According to HISS, Cd1 S2 Se1 Zn2 (space group No. 21) (+1.5% biaxial strain in the (001) plane, other dimensions held) (remark: without LO-TO splitting) has an ω_max(Γ) of 318 cm⁻¹.

At the PBEsol level, Al1 Ru3 Ta2 (space group No. 123) (remark: without LO-TO splitting) shows an ω_max(Γ) of 348 cm⁻¹.

According to PET-OMat-S+D3(BJ) (machine-learned potential), Cu1 Ga2 Li1 S2 Se2 (space group No. 5) (+1.2% biaxial strain in the (010) plane) (remark: without LO-TO splitting) has an ω_max(Γ) of 422 cm⁻¹.

According to HSE06, Ir2Ni2GeSi (space group P4mm) (remark: without LO-TO splitting) has an ω_max(Γ) of 435 cm⁻¹.

According to PBEsol, Rh1 Sn1 Sr1 (space group No. 129) (+3% uniaxial strain along [110]) (remark: without LO-TO splitting) has an ω_max(Γ) of 190 cm⁻¹.

According to rVV10, S3 Se5 W4 (space group No. 156) (remark: without LO-TO splitting) has an ω_max(Γ) of 395 cm⁻¹.

According to PBEsol, Ca1 Ga1 Zr1 (space group No. 129) (remark: without LO-TO splitting) has an ω_max(Γ) of 214 cm⁻¹.

When unstrained InP (zincblende, F-43m) is measured, the highest zone-centre phonon is 308.2 cm⁻¹ (4.2 K, quoted from earlier work). According to PBEsol, zincblende indium(III) phosphide (space group No. 216) (-1.5% biaxial strain in the (110) plane) (remark: without LO-TO splitting) has an ω_max(Γ) of 305 cm⁻¹.

At the r2SCAN level, N1 Nb2 Zr1 (space group No. 129) (remark: without LO-TO splitting) shows an ω_max(Γ) of 528 cm⁻¹.

According to r2SCAN, CsNaOsO4 (space group I-4) (-1% biaxial strain in the (100) plane) (remark: without LO-TO splitting) has an ω_max(Γ) of 900 cm⁻¹.

At the PBEsol level, Ir7Rh2 (space group P-31m) (remark: without LO-TO splitting) shows an ω_max(Γ) of 218 cm⁻¹.

According to PBEsol, Cu1 Zn1 Zr2 (space group No. 123) (on the lattice of Zr2AuZn) (remark: without LO-TO splitting) has an ω_max(Γ) of 156 cm⁻¹.

According to r2SCAN, Ga1 O8 V3 (space group No. 8) (-3.6% uniaxial strain along [010]) (remark: without LO-TO splitting) has an ω_max(Γ) of 943 cm⁻¹.

According to vdW-DF2, Cl1 H1 O1 Th1 (space group No. 166) (remark: without LO-TO splitting) has an ω_max(Γ) of 1232 cm⁻¹.

At the rev-vdW-DF2 level, As1 Li1 S1 Se1 (space group No. 6) (remark: without LO-TO splitting) shows an ω_max(Γ) of 384 cm⁻¹.

According to GFN1-xTB (tight binding), Ga3 O7 V1 (space group No. 160) (remark: without LO-TO splitting) has an ω_max(Γ) of 787 cm⁻¹.

According to PBEsol, Fe1 Ti4 (space group No. 87) (remark: without LO-TO splitting) has an ω_max(Γ) of 284 cm⁻¹.

According to PBEsol, AlHCl (space group I4/mmm) (remark: without LO-TO splitting) has an ω_max(Γ) of 4139 cm⁻¹.

At the HSE06+D3 level, O1-nickel dioxide (+3.6% shear strain between [1-100] and [0001]) (remark: without LO-TO splitting) shows an ω_max(Γ) of 711 cm⁻¹.

According to HSE12s, Bi1 F4 K1 (space group No. 141) (remark: without LO-TO splitting) has an ω_max(Γ) of 423 cm⁻¹.

At the PET-OMat-S (machine-learned potential) level, Al2 Au1 Ni1 (space group No. 160) (remark: without LO-TO splitting) shows an ω_max(Γ) of 361 cm⁻¹.

According to r2SCAN, CaAgP (space group P63/mmc) (remark: without LO-TO splitting) has an ω_max(Γ) of 263 cm⁻¹.

According to PBEsol, WAlC2 (space group P3m1) (remark: without LO-TO splitting) has an ω_max(Γ) of 787 cm⁻¹.

At the r2SCAN+D3(BJ) level, Cl1 I1 O2 Tl2 (space group No. 25) (remark: without LO-TO splitting) shows an ω_max(Γ) of 549 cm⁻¹.